Calculated properties

When ZnSnO2 [Pm] is calculated with HSE03, the theoretical E_gap is 1.6 eV. We ran WC on the (11-20) surface plane of SnTa4C2P [P-6m2] (film thickness 4.9 Å) and found that its theoretical E_gap is 0.0 eV. When Ti8Ru5Ir [P1] is calculated with HSE, the theoretical E_gap is 0.0 eV. When a (10-10) slab of Mo3CsTe3 (approx. thickness 9 Å, Rb instead of the outermost Cs) is calculated with HISS, the theoretical E_gap is 0.0 eV. When the (10-11) surface plane of Pt3Ru2 [R-3m] (film thickness 9.4 Å) is calculated with HSEsol, the theoretical E_gap is 0.0 eV. We ran HSE12 on the (010) surface plane of Zn2Mg2S3Te [Cm] (film thickness 6.0 Å) and found that its theoretical E_gap is 3.7 eV. Experimentally, bulk HfV2Ga4 (I4/mmm) has a band gap of 0 eV (a metal, no gap). When the (101) surface of HfV2Ga4 [I4/mmm] (16.0 Å film) is calculated with HSEsol, the theoretical E_gap is 0.0 eV. We ran GGA-PBEsol on AlIn2N2P [Imm2] and found that its theoretical E_gap is 0.0 eV.